DFT results

compound & symmetry & system & experiment & functional & result \\
\hline
tetragonal ScPt5Sb (scandium platinum antimonide) & P4/mmm, #123 & - & - & r²SCAN & a 4.021 Å; length of lattice vector c 7.486 Å; density 15.67 g cm⁻³; average nearest-neighbour interatomic distance 2.722 Å; shortest Sc–neighbor distance in the first coordination shell 2.808 Å; maximum first-shell bond length around scandium 2.843 Å \\
orthorhombic MnAl6 intermetallic & Cmcm, #63 & ε_[010] = -2.4%, uniaxial & MnAl6 (Cmcm): a = 7.552, b = 6.498, c = 8.87 Å (on the paper's own axes); unstrained MnAl6 (Cmcm): density 3.27 g/cm³ (single crystal, contains slight Zn, Zn0.03Mn0.96Al6) & r²SCAN & a 7.496 Å; b-axis lattice constant 6.251 Å; length of lattice vector c 8.824 Å; density 3.483 g cm⁻³; average nearest-neighbour interatomic distance 2.465 Å; shortest Mn–neighbor distance in the first coordination shell 2.389 Å \\
tetragonal K2BaPtO4 (potassium barium platinum oxide) & I-4m2, #119 & - & - & r²SCAN & a 6.300 Å; length of lattice vector c 6.998 Å; density 5.675 g cm⁻³; average nearest-neighbour interatomic distance 2.233 Å \\
β-vanadium(V) oxide & - & - & a = 7.102, b = 3.567, c = 6.274 Å (powder X-ray diffraction, on the paper's own axes); V2O5 (orthorhombic, Pmmn): density 3.35 g/cm³ & r2SCAN+D3(BJ) & a 6.257 Å; b-axis lattice constant 3.549 Å; length of lattice vector c 7.042 Å; density 3.863 g cm⁻³; average nearest-neighbour interatomic distance 1.698 Å; lattice parameter β (conventional cell) 90.33 deg \\